We ran rSCAN on SrAl2B2Se7 (space group R32) and found that its mean atomic volume is 31.2 A^3/atom.
When orthorhombic TaNbW2 (space group Pmmm, #47) is calculated with WC, the mean atomic volume is 16.6 A^3/atom.
When tetragonal DyFe2Si2 (space group I4/mmm, #139) is calculated with PET-OMat-S (machine-learned potential), the mean atomic volume is 14.9 A^3/atom.
In experiments on YNi2Si2 (I4/mmm), the volume is 14.97 Å³/atom (diffraction). We ran MACE-MPA-0 (machine-learned potential) on tetragonal YNi2Si2 (space group I4/mmm, #139) and found that its mean atomic volume is 15.2 A^3/atom.
In experiments on AgGaSe2 (I-42d), the volume is 24.42 Å³/atom (diffraction). When chalcopyrite silver gallium diselenide (space group I-42d, #122) is calculated with DFT-r2SCAN, the mean atomic volume is 24.9 A^3/atom.
Experiment gives Cs2RbBiF6 (Fm-3m) a volume of 22.96 Å³/atom (diffraction). When cubic Cs2RbBiF6 (space group Fm-3m, #225) is calculated with DFT-PBE, the mean atomic volume is 24.8 A^3/atom.
When rhombohedral Al4C2Ge (space group R3m, #160) (at 4 GPa) is calculated with PET-OMat-S (machine-learned potential), the mean atomic volume is 13.9 A^3/atom.
We ran DFT-PBE on trigonal MgGeN2 (magnesium germanium nitride) (space group P3m1, #156) (+0.5% biaxial strain in the (0001) plane) and found that its mean atomic volume is 12.4 A^3/atom.